DFT results

r2SCANh predicts that ordered Sr0.5Ca0.5Mg2Al2N4 [P1, triclinic] (biaxially strained by +0.75% in the (001) plane) has a computed smallest direct gap of 3.718 eV.
DFT-r2SCAN gives SrSb4O6Br2 [I4/mmm, tetragonal] a computed smallest direct gap of 0.951 eV.
N12 predicts that Pb6SSe4Te [P3m1] (+2.4% biaxial strain in the (0001) plane, other dimensions held) has a computed smallest direct gap of 0.724 eV.
MGGAC predicts that Ba2Mg2AsSbF2 [P4mm, tetragonal] has a computed smallest direct gap of 1.931 eV.
DFT-HSE06 gives Hg2Pb3SnS6 [P3m1, trigonal] a computed smallest direct gap of 0.778 eV.
evGW@r2SCAN gives CuNbO3 [P21/c, monoclinic] a computed smallest direct gap of 1.712 eV and a median energy of optical transitions of 5.531 eV. Experiment gives CuNbO3 (C2/m) a smallest direct gap of 2.09 eV (powder, diffuse reflectance).
PBEsol+D3(BJ) gives CaSn2S3 [P-3m1] (at 1.5 GPa) a computed smallest direct gap of 0.162 eV.
DFT-HSE06 gives ScGe2InTe5 [P3m1, trigonal] (at the lattice parameters of ScGe2BiTe5) a computed smallest direct gap of 1.065 eV.
DFT-HSE06 gives Cd3Hg3Se2Te4 [Cm, monoclinic] a computed smallest direct gap of 0.620 eV.
evGW0@PBEsol predicts that MgCd4S2Se3 [R3m] has a computed smallest direct gap of 1.714 eV.
DFT-HSE06 predicts that KO [Cmce, orthorhombic] (+1.5% uniaxial deformation along [100], cell otherwise fixed) has a computed smallest direct gap of 4.052 eV, a directional harmonic mean hole mass ⟨1/mh*⟩⁻¹ of 4.056 mₑ, an energy relative to the unstrained structure of 0.664 meV per atom and an applied uniaxial stress (σ > 0 for tension) of 1.022 GPa.
DFT-r2SCAN gives C3H6CrN2O6 [P21/m, monoclinic] (biaxially strained by -2.25% in the (001) plane, cell otherwise fixed) a computed smallest direct gap of 1.573 eV.